Computed values

tetragonal YC2 in I4/mmm, under uniaxial strain of -1% in the [110] direction | CHGNet 0.3.0 (machine-learned potential) | volume 14 Å³/atom; vs experiment: unstrained YC2 (I4/mmm): volume 13.95 Å³/atom (diffraction)
zircon-type VLuO4, +2.4% (001) biaxial strain | GGA-PBEsol | volume 13 Å³/atom; vs experiment: unstrained VLuO4 (I41/amd): volume 12.80 Å³/atom (298 K, diffraction)
trigonal ordered Sn0.25Si0.75 in P3m1, under uniaxial strain of -2% in the [0001] direction | PET-OMat-S (machine-learned potential) | volume 24 Å³/atom
Na3SbS4 in P-43m | LAK | calculated smallest direct gap 2.186 eV
trigonal Sr2H3Br in P-3m1, in the Ba2H3Br lattice | BLYP | calculated smallest direct gap 2.402 eV
LiO2Cl in Cmcm, at 1 GPa | DD-r2SCANH | calculated band gap 6.9 eV
monoclinic ordered Ta0.5Nb0.5W in C2/m | r²SCAN | density of states within about 0.2 eV of the Fermi level 0.754 states/eV per atom | mean Fermi velocity 6.142 10⁵ m/s | Drude plasma energy (mean over directions) 7.757 eV | resistivity times mean free path, ρλ (mean over directions) 6.545 10⁻¹⁶ Ω m²
monoclinic WNbTa4 in C2/m | rev-vdW-DF2 | density of states within about 0.2 eV of the Fermi level 1.146 states/eV per atom
perovskite LuLaO3 | r2SCAN-L | calculated smallest direct gap 4.327 eV; vs experiment: optical gap 5.6 eV (at an unstated temperature, on a single crystal)
Rb2TiBr6 in Fm-3m | B3PW91 | calculated band gap 3.0 eV
trigonal RuInLiH6 in P312 | GGA-PBEsol | lowest optical phonon at the zone centre (negative if imaginary) 66.72 cm⁻¹ | mean electronic relative permittivity 5.498 | long-wavelength refractive index (mean over directions) 2.345 | birefringence (extraordinary less ordinary index) -0.544
tetragonal Al2IrMo5 in P-4m2 | SevenNet-0 (machine-learned potential) (remark: without LO-TO splitting) | highest zone-center phonon frequency 302 cm-1